Simulation summary

crystal  space group  system  theory  remark  result  experiment
tetragonal PdAu3(112) slab  I4/mmm, no. 139  -  r2SCAN  -  vacuum work function 5.20 eV  -
murdochite-type Ni6MnO8  -  -  r²SCAN+U  -  formation energy from the elements -1.37 eV per atom  -
CaVO2  R-3m  -  the RPA on the spins' coupling (on r²SCAN+U's orbitals)  -  energy of antiparallel relative to parallel spins in the random phase approximation -114 meV per magnetic atom  -
BaCaMgAs2  Cmc21  -  derived from diffusion Monte Carlo on cohesion (with LDA's fixed nodes) and from the RPA on formation and cohesion (on r²SCAN's orbitals)  -  RPA underestimation of the cohesive energy 0.15 eV per atom  -
NbAs2  C2/m  -  r2SCAN  -  mass density 7.38 g/cc; formation energy ΔEcp relative to the most competing phases -79 meV atom⁻¹; atomization energy per atom 4.65 eV per atom; electronic density of states at the Fermi level N(EF) 0.07 per eV per atom  density = 7.41 g/cm³ (monoclinic)
orthorhombic Ti3NiO  Cmcm, no. 63  -  PBEsol  -  cell volume per atom 12.4 Å^3/atom  -
cubic MnV2O4  Fd-3m, no. 227  -  r2SCAN  -  mass density 4.83 g/cc; formation energy ΔEcp relative to the most competing phases -36 meV atom⁻¹; atomization energy per atom 5.90 eV per atom  density = 4.76 g/cm³ (cubic spinel, pycnometry)
chalcopyrite zinc silicon diarsenide  -  -  HSE06, with r²SCAN's spin-orbit correction  -  calculated absorber band gap in the cell 1.64 eV  band gap = 1.74 eV (chalcopyrite, 300 K)
orthorhombic CuFeO3  Pmma, no. 51  -  r²SCAN+U  -  cell volume per atom 10.8 Å^3/atom  -
C38-type manganese aluminum germanide  -  -  r2SCAN  -  cell volume per atom 14.8 Å^3/atom  volume = 15.15 Å³/atom (diffraction)
half-Heusler NbRuSb(331) slab  F-43m, no. 216  -  r2SCAN  may be polar  γ_surf 2.12 J m⁻²  -
scheelite-type CaMoO4  I41/a  (101) surface  r2SCAN  -  γ_surf 0.67 J m⁻²  -